First-principles data

We ran r2SCAN meta-GGA on As2LiRh4Sb (P4/mmm) and found that its volume is 17 Å³ per atom.

We ran r2SCAN meta-GGA on GePt4Sc9 (P63/mmc) and found that its volume is 20 Å³ per atom.

We ran r2SCAN meta-GGA on LiCr2F6 (C2) and found that its volume is 11 Å³ per atom.

We ran DFT (PBE) on H5K2N (P-1) and found that its volume is 16 Å³ per atom.

When BrFSe (P21) is calculated with r²SCAN+D4, the volume is 26 Å³ per atom.

Experimentally, Ga3Ti2Zr3 (P63/mcm) has a volume of 18.94 Å³/atom (diffraction). When Ga3Ti2Zr3 (P63/mcm) is calculated with r2SCAN meta-GGA, the volume is 19 Å³ per atom.

We ran r²SCAN+rVV10 on NaLaSe4 (P4/nbm) and found that its volume is 26 Å³ per atom.

When Na3LuF6 (R-3) is calculated with r2SCAN meta-GGA, the volume is 15 Å³ per atom.